## gamma-Ca₂GeO₄
r2SCANh results
remark: without LO-TO splitting
highest zone-center phonon frequency: 767 cm-1

## CdInAlSe4 (I-4)
r2SCANh results
remark: without LO-TO splitting
highest zone-center phonon frequency: 369 cm-1

## barium gallium oxide Ba₃Ga₄O₉ (P1̄)
PBE0 results
remark: without LO-TO splitting
highest zone-center phonon frequency: 761 cm-1

## silver indium gallium oxide Ag₂InGaO₄ (P3̄m1)
r2SCANh results
remark: without LO-TO splitting
highest zone-center phonon frequency: 684 cm-1

## MgCdSe2 (P-4m2)
r2SCANh results
remark: without LO-TO splitting
highest zone-center phonon frequency: 285 cm-1

## strontium chromium oxide Sr₃CrO₆ (Cmc2₁)
r2SCAN meta-GGA results
remark: without LO-TO splitting
highest zone-center phonon frequency: 923 cm-1

## Mg₂Ge₃O₈ (C2/m)
r2SCANh results
remark: without LO-TO splitting
highest zone-center phonon frequency: 785 cm-1

## ordered Cd₀.₈Zn₀.₂S (R3m)
r2SCAN meta-GGA results
remark: without LO-TO splitting
highest zone-center phonon frequency: 326 cm-1

## Zn3PBr3 (Pm)
HSEsol results
remark: without LO-TO splitting
highest zone-center phonon frequency: 409 cm-1

## MgAl₂O₄ spinel
PBE0 results
remark: without LO-TO splitting
highest zone-center phonon frequency: 774 cm-1
experiment: highest zone-centre phonon = 768 cm⁻¹ (cubic spinel, single crystal, confocal Raman)

## BaTe2 (I4/mcm)
HSE06 hybrid DFT results
remark: without LO-TO splitting
highest zone-center phonon frequency: 185 cm-1

## In₂Si₂O₇ (C2/m)
HSE06 hybrid DFT results
remark: without LO-TO splitting
highest zone-center phonon frequency: 1156 cm-1
experiment: highest zone-centre phonon = 1175 cm⁻¹ (infrared spectroscopy)

## CdS₂O₃·2H₂O (P2₁/c)
r2SCAN+D4 results
remark: without LO-TO splitting
highest zone-center phonon frequency: 3652 cm-1

## Sr2TmBiO6 (P21/c)
r2SCANh results
remark: without LO-TO splitting
highest zone-center phonon frequency: 700 cm-1

## cubic BaSnO₃
r2SCAN meta-GGA results
remark: without LO-TO splitting
highest zone-center phonon frequency: 615 cm-1
experiment: highest zone-centre phonon = 723 cm⁻¹ (cubic perovskite, single crystal, LO3 mode, flux-grown, far-IR spectroscopy)

## ScAlO₃ perovskite (Pnma)
r2SCAN0 results
remark: without LO-TO splitting
highest zone-center phonon frequency: 754 cm-1

## wakefieldite (YVO₄)
r2SCAN meta-GGA results
remark: without LO-TO splitting
highest zone-center phonon frequency: 914 cm-1
experiment: highest zone-centre phonon = 891 cm⁻¹ (powder, FT-Raman)

## cubic pyrochlore Y₂Ge₂O₇
r2SCAN meta-GGA results
remark: without LO-TO splitting
highest zone-center phonon frequency: 753 cm-1

## ordered Mg₀.₅Hg₀.₅Se (I4̄2d)
HSEsol results
remark: without LO-TO splitting
highest zone-center phonon frequency: 293 cm-1

## Aurivillius-phase Bi₂W₂O₉ (Pbcn)
r2SCANh results
remark: without LO-TO splitting
highest zone-center phonon frequency: 1047 cm-1

## wolframite InTaO₄
HSE06 hybrid DFT results
remark: without LO-TO splitting
highest zone-center phonon frequency: 831 cm-1
experiment: highest zone-centre phonon = 829 cm⁻¹ (powder, Raman scattering)

## calcium aluminum oxide Ca₃Al₂O₆ (P2₁)
r2SCANh results
remark: without LO-TO splitting
highest zone-center phonon frequency: 886 cm-1

## Nd₂O₂Te (I4/mmm)
HSE06 hybrid DFT results
remark: without LO-TO splitting
highest zone-center phonon frequency: 483 cm-1

## Al₉Si₂O₁₆(BO₃) (Cm)
r2SCAN0 results
remark: without LO-TO splitting
highest zone-center phonon frequency: 1398 cm-1

## iron vanadium oxide FeV₂O₆ (C2/c)
r2SCAN+U results
remark: without LO-TO splitting
highest zone-center phonon frequency: 951 cm-1

## LaZrSbO₆ (Pna2₁)
r2SCANh results
remark: without LO-TO splitting
highest zone-center phonon frequency: 814 cm-1

## lanthanum gallium oxide La₃Ga₅O₁₂ (Ia3̄d)
HSE06+D3 results
remark: without LO-TO splitting
highest zone-center phonon frequency: 728 cm-1

## Ba₄SbCl₅ (Immm)
HSEsol results
remark: without LO-TO splitting
highest zone-center phonon frequency: 181 cm-1

## lithiowodginite (LiTa₃O₈)
r2SCANh results
remark: without LO-TO splitting
highest zone-center phonon frequency: 927 cm-1

## potassium manganese oxide KMn₆O₁₂ (I4/m)
r2SCAN+U results
remark: without LO-TO splitting
highest zone-center phonon frequency: 763 cm-1

## Bi4Te5S (Cm)
r2SCAN+D4 results
remark: without LO-TO splitting
highest zone-center phonon frequency: 208 cm-1

## 3R-CuInO₂
HSE06 hybrid DFT results
remark: without LO-TO splitting
highest zone-center phonon frequency: 675 cm-1
experiment: highest zone-centre phonon = 678 cm⁻¹ (3-layer polytype, powder, Raman)